Within hybrid DFT (HSE06), L12 FePd3 is found to have a cell volume per atom of 14.5 Å³ per atom. ordered Sc2Sn0.5Si0.5O2 (Cmmm) was studied in DFT-PBEsol, where its cell volume per atom equals 16.0 Å³ per atom. Within DFT (r2SCAN), Al2 Ga1 N3 (Imm2) (at 10 GPa) is found to have a cell volume per atom of 10.3 Å³ per atom. C3 Ge4 Pb1 (P3m1) was studied in hybrid DFT (HSE06), where its cell volume per atom equals 16.2 Å³ per atom. Within DFT (LDA), In6PSb5 (P3m1) is found to have a cell volume per atom of 32.2 Å³ per atom. Within WC, LiRhPdZn (F-43m) is found to have a cell volume per atom of 13.0 Å³ per atom. Pt1 Rh2 Y1 Zr2 (I4/mmm) was studied in DFT-PBEsol, where its cell volume per atom equals 18.5 Å³ per atom. Within HSE06+D3, B1 Br3 (P63/m) is found to have a cell volume per atom of 34.8 Å³ per atom. In the lab, it shows a volume of 30.65 Å³/atom (diffraction). Hg1 O1 (P3221) (ε_[0001] = +1.6%, uniaxial) was studied in r²SCAN+D4, where its cell volume per atom equals 16.5 Å³ per atom. Experiment gives unstrained Hg1 O1 (Imm2) a volume of 16.13 Å³/atom (diffraction). Within r²SCAN+rVV10, Al1 Rh2 Si2 (P-3m1) is found to have a cell volume per atom of 14.3 Å³ per atom. Within vdW-DF-cx, As1 Ba1 Cl1 Mg1 (P4/nmm) is found to have a cell volume per atom of 26.8 Å³ per atom. Within DFT (r2SCAN), Al1 In4 N2 P3 (R3m) is found to have a cell volume per atom of 20.3 Å³ per atom. Within HSE12, Mo2CSi (P63/mmc) is found to have a cell volume per atom of 12.5 Å³ per atom. MgV2S5O (Cm) was studied in DFT-PBEsol, where its cell volume per atom equals 19.0 Å³ per atom. Within BEEF-vdW, InGaAs2 (I-42d) is found to have a cell volume per atom of 27.0 Å³ per atom. Within DFT (r2SCAN), Ag2InAlO4 (P-3m1) is found to have a cell volume per atom of 12.8 Å³ per atom. Ga1 Se4 Ta1 (P2/c) was studied in DFT (r2SCAN), where its cell volume per atom equals 25.4 Å³ per atom. Within vdW-DF3-opt1, Ag2 Mg1 S3 Se1 Sn1 (Cm) is found to have a cell volume per atom of 24.2 Å³ per atom. Within DFT (r2SCAN), Cu1 S2 Y1 (Pnma) is found to have a cell volume per atom of 20.2 Å³ per atom. In the lab, Cu1 S2 Y1 (Pnma) shows a volume of 21.06 Å³/atom (diffraction). Within SevenNet-l3i5 (machine-learned potential), Co2 K1 P2 (I4/mmm) is found to have a cell volume per atom of 18.0 Å³ per atom. Within PET-MAD-S 1.6 (machine-learned potential), Ba1 N8 O1 Si6 (Imm2) (at 3 GPa) is found to have a cell volume per atom of 11.7 Å³ per atom. Within r²SCAN+D3(BJ), Ag1 C1 N1 (R3m) (remark: doubtful: it relaxed to a cell whose proportions differ from the given one's by over 8%) is found to have a cell volume per atom of 17.0 Å³ per atom. Within HSE03, Mg1 Rh5 (P-62m) ((0001) biaxial strain, ε = +1%) is found to have a cell volume per atom of 14.1 Å³ per atom. Within LDA+U, SrCoO6Cl (P312) is found to have a cell volume per atom of 11.1 Å³ per atom. Y6LuScO2 (Fm-3m) was studied in HSEsol, where its cell volume per atom equals 22.8 Å³ per atom. Within PET-OMat-S (machine-learned potential), C1 In1 Ta1 Ti1 (P63mc) is found to have a cell volume per atom of 15.5 Å³ per atom. Within DFT (LDA), calcite CaCO3 (at 16 GPa) is found to have a cell volume per atom of 10.0 Å³ per atom. In the lab, CaCO3 (R-3c) at ambient pressure shows a volume of 12.27 Å³/atom (diffraction). Cs1 S1 Te1 Y1 (R3m) was studied in hybrid DFT (HSE06), where its cell volume per atom equals 33.8 Å³ per atom. Within MS-B86bl, InAl5 (Pmmm) is found to have a cell volume per atom of 18.1 Å³ per atom. Within PET-OMAD-S (machine-learned potential), B8 Ti1 Y3 (P6/mmm) is found to have a cell volume per atom of 11.0 Å³ per atom. ordered In0.75Ga0.25P0.75As0.25 (Pm) ((001) biaxial strain, ε = -0.75%) was studied in DFT (LDA), where its cell volume per atom equals 23.8 Å³ per atom. Within MS-PBEl, Ga (Cmcm) is found to have a cell volume per atom of 18.4 Å³ per atom. Measurements on it find a volume of 18.68 Å³/atom (257 K, diffraction).